Calculated properties

According to LDA, substitutional Co on the Si site (next to 1 Ge, 2 Si and 1 Sn) in Si₄Ge₃Sn (Cmm2) (1 in every 16 substituted) (remark: doubtful) has a total magnetic moment per cell of 0.405 Bohr magnetons and a maximum site-projected spin moment of 0.197 Bohr magnetons.
At the r²SCAN level, Pd₄Ni (I4/mmm) (remark: doubtful: two programs disagree under PBEsol) shows a total magnetic moment per atom of 0.46 Bohr magnetons per atom.
According to vdW-DF3-opt1, D1a WNi₄ has a calculated band-gap energy of 0.00 eV.
According to r²SCAN, Pu₂O₂S (P3̄m1) has a maximum site-projected spin moment of 4.948 Bohr magnetons.
According to HSE06, La2RhAl4Ge2 (I4/mmm) (remark: doubtful: it includes the strain energy of another functional's geometry) has a formation energy per atom of -0.89 eV/atom.
At the PET-OMat-S (machine-learned potential) level, CsRbH2Br4 (I422) shows a formation energy per atom of -1.17 eV/atom.
At the HSE06 level, BaZrN₂ (I4̄2d) shows a calculated largest E_g near the Fermi energy of 3.157 eV and a calculated energy separation between the highest filled and lowest empty states of 3.157 eV. In the lab, BaZrN2 (P4/nmm) shows a band gap of 1.97 eV (polycrystal, optical absorption edge).
According to r2SCAN+SOC, a (101)-oriented surface of Hf₂Ti₄In₂C (I4/mmm) (9.8-Å-thick slab) has a N(E) within ~0.2 eV of E_F of 1.129 states/eV per atom.
At the r²SCAN level, Pd substituting for Ru in Ru2B3 (P63/mmc) (25% Pd) shows a lattice constant a of 2.943 Å, a cell parameter along the c axis of 12.78 Å, a doped-site bond distance d_avg, averaged over the 7 nearest neighbours of 2.255 Å and a relative variation of the volume per atom of 2.462 %.
According to r²SCAN, AgMnO₂ (C2/m) (remark: not the ground state) has a total magnetic moment per atom of 1.00 Bohr magnetons per atom.
At the OFR2 level, LaPd₂Al₃ (P6/mmm) shows a N(E) within ~0.4 eV of E_F of 0.484 states/eV per atom.
At the LDA level, an atomically thin sheet of PdN₂O₆ (P2₁/c) (2 layers thick) shows an electron affinity of 5.79 eV.